hexagonal WSi in P$\bar{6}$m2 / AM05 / lowest optical phonon at the zone centre (negative if imaginary): 331.2 cm⁻¹
rock-salt GaAs in Fm-3m / DFT-PBE / density of states within about 0.2 eV of the Fermi level: 0.577 states/eV per atom / mean Fermi velocity: 9.322 10⁵ m/s
rhombohedral Li$_2$BiNbO$_6$ in R3 / DFT-PBE / lattice constant a: 5.280 Å / lattice constant c: 14.17 Å / density: 5.995 g/cm³ / mean distance to the nearest neighbour: 1.985 Å / shortest distance from Li to its first shell of neighbours: 1.985 Å / longest distance from Li to its first shell of neighbours: 2.278 Å
NaTl-type LiIn, lattice fixed to that of LiCd / DFT (LDA) / lowest optical phonon at the zone centre (negative if imaginary): 169.2 cm⁻¹
anatase (TiO$_2$), +1.5% (001) biaxial strain, out-of-plane dimension fixed / Buckingham (force field) / energy relative to the unstrained cell: 7.914 meV/atom / mean in-plane stress, positive in tension: 7.116 GPa
tungstenite (WS$_2$) in P6$_3$/mmc, +3% (0001) biaxial strain, out-of-plane dimension fixed / GFN1-xTB (tight binding) / electron effective mass: 0.54 electron masses
HfZrSe4, sheet / DFT (LDA) / lattice constant a: 3.695 Å / lattice constant b: 6.383 Å / mean distance to the nearest neighbour: 2.636 Å / height between the outermost atoms: 3.131 Å / shortest distance from Se to its first shell of neighbours: 2.631 Å / longest distance from Se to its first shell of neighbours: 2.652 Å
PbMg2SeTe2 in Imm2, +2% uniaxial strain along [010] / BLYP+D3 (remark: doubtful) / electron effective mass: 0.37 electron masses
tetragonal Ba$_2$ScNbO$_6$ in P4/mmm / DFT-r2SCAN / volume: 14.1 Å³ per atom
GaVTe4 in P2/m / PBE+D3(BJ) / formation energy: -0.17 eV per atom
rhombohedral NaPO$_3$ in R3m / optB88-vdW / hole mass (harmonic mean over directions): 1.984 m_e
monoclinic Ni$_3$Te$_2$ in P2$_1$/m / DFT (LDA) / density of states within about 0.2 eV of the Fermi level: 0.819 states/eV per atom
rhombohedral ScSb$_3$Se$_3$Te$_3$ in R3m / rev-vdW-DF2 / volume: 29.7 Å³ per atom
tetragonal SnSi$_3$ in P$\bar{4}$m2 / GFN1-xTB (tight binding) / volume: 24.1 Å³ per atom
cubic Laves phase NaAu$_2$, -1.5% (001) biaxial strain, out-of-plane dimension fixed / DFT-PBE / lowest optical phonon at the zone centre (negative if imaginary): 53.73 cm⁻¹
BeCo in Pm-3m / DFT-PBEsol / volume: 8.4 Å³ per atom; vs experimental value: volume = 8.85 Å³/atom (diffraction)
monoclinic Cu$_5$NiSn$_2$ in Pm / PET-OMat-S (machine-learned potential) (remark: without LO-TO splitting) / highest zone-center phonon: 223 cm⁻¹
WMoSe4 in P-6m2 / GW (G0W0 from PBE) (remark: doubtful) / calculated smallest direct gap: 1.780 eV; vs experimental value: WMoSe4 (alloy, P63/mmc): smallest direct gap = 1.56 eV (optical absorption at room temperature)
trigonal Sc$_2$InAlN$_4$ in P3m1 / PBE0 / calculated smallest direct gap: 3.525 eV
hexagonal YPb$_2$ in P6/mmm / revTPSS (remark: doubtful: it includes the strain energy of another functional's geometry) / formation energy: -0.25 eV per atom; vs experimental value: YPb2 (phase not stated): formation enthalpy = -111.7 kJ/mol (direct isoperibol calorimetry)
Pb3ZnSe4 in P3m1 / WC / volume: 33.1 Å³ per atom
orthorhombic Ba$_2$LaCu$_3$O$_7$ in Pmmm, +3% strain along [001], no Poisson relaxation / DFT-PBEsol / energy relative to the unstrained cell: 5.472 meV/atom
Pt / DFT-PBEsol / density of states within about 0.2 eV of the Fermi level: 1.768 states/eV per atom / mean Fermi velocity: 4.333 10⁵ m/s / shear modulus (Hill average): 68.30 GPa / Young's modulus (Hill average): 190.1 GPa / elastic constant C11: 363.8 GPa / elastic constant C12: 257.1 GPa; vs experimental value: shear modulus = 59.7 GPa, Young's modulus = 168 GPa (293 K), C11 = 346.7 GPa (fcc, 298 K), C12 = 245.8 GPa (single crystal, 300 K, inelastic X-ray scattering)
tetragonal NaMnBi in P4/nmm, ε$_{biax}$ = -1.5% in the (110) plane / TASK / hole mass (harmonic mean over directions): 0.325 m_e / largest spin moment on one atom: 4.322 μB; vs experimental value: unstrained NaMnBi (PbFCl type, P4/nmm): ordered moment = 4.58 μB (for Mn, extrapolated to 0 K)
tetragonal SrVBi$_2$ in I4/mmm / PET-OMat-S (machine-learned potential) / volume: 30.5 Å³ per atom
tetragonal CdSn$_3$Cu$_2$O$_6$ in P4mm / PBE+D3(BJ) (remark: doubtful: the average over energy may be far from the value at the Fermi level itself, and can even change the other way) / density of states within about 0.4 eV of the Fermi level: 0.260 states/eV per atom / spin polarisation near the Fermi level: -2.96 %
trigonal SiSn in P$\bar{3}$m1 / DFT-PBEsol / density of states within about 0.2 eV of the Fermi level: 0.295 states/eV per atom
hexagonal LiCu$_3$In$_2$ in P6$_3$/mmc / MACE-MPA-0 (machine-learned potential) / lowest optical phonon at the zone centre (negative if imaginary): 31.75 cm⁻¹
hexagonal Cu$_2$PBr in P$\bar{6}$m2, pressurized to 4 GPa / PBE+D3(BJ) / lattice constant a: 3.881 Å / lattice constant c: 17.16 Å / density: 5.298 g/cm³ / mean distance to the nearest neighbour: 2.279 Å / shortest distance from Cu to its first shell of neighbours: 2.241 Å / longest distance from Cu to its first shell of neighbours: 2.530 Å
cubic SnSrTi$_2$O$_6$ in Fm$\bar{3}$m / DFT-PBEsol / volume: 11.8 Å³ per atom
trigonal TiSiC$_2$ in P3m1 / SevenNet-l3i5 (machine-learned potential) / bulk modulus: 157 GPa
Mo2Se3Te in P3m1, -2.4% uniaxial strain along [11-20] / PBE+D3(BJ) / lattice constant a: 3.323 Å / lattice constant c: 13.02 Å / density: 7.533 g/cm³ / mean distance to the nearest neighbour: 2.551 Å / shortest distance from Mo to its first shell of neighbours: 2.516 Å / longest distance from Mo to its first shell of neighbours: 2.711 Å